When zircon-type lutetium orthophosphate is calculated with r2SCANh, the formation energy from the elements is -3.3 eV per atom. When it is measured, the formation enthalpy is -1956 kJ/mol (powder, 298.15 K, oxide-melt solution calorimetry).
We ran LAK on cadmoselite (cadmium(II) selenide) and found that its formation energy from the elements is -0.8 eV per atom. When CdSe (P63mc) is measured, the formation enthalpy is -141.9 kJ/mol (α, 298.15 K, from vapour pressure at 813-1013 K, Knudsen effusion).